DFT results

Formula & Space group & System & Functional & Magnetization M [Bohr magnetons per atom] & observed \\
\hline
AgCl$_{6}$CrCs$_{2}$ & No. 164 & - & PBE & 0.30 & - \\
NiSbSc & No. 216 & cell parameters taken from LuNiSb & r²SCAN & 0.00 & - \\
Cu$_{2}$F$_{7}$InMn & No. 74 & - & PBE+U & 0.00 & - \\
AgCrP$_{2}$Se$_{6}$ & - & two-dimensional (2D) nanosheet & r²SCAN & 0.30 & - \\
CoH$_{2}$Sc & No. 47 & - & r²SCAN & 0.19 & - \\
L10 FeNi & - & - & r²SCAN & 1.77 & FeNi (alloy, Fm-3m): saturation moment per atom 1.64 μB (magnetic induction) \\
CoLuMnO$_{4}$ & No. 160 & (0001) plane strained biaxially by -4.5% & PBE & 0.95 & - \\
Cl$_{3}$CsMn & No. 160 & - & B3LYP & 0.33 & - \\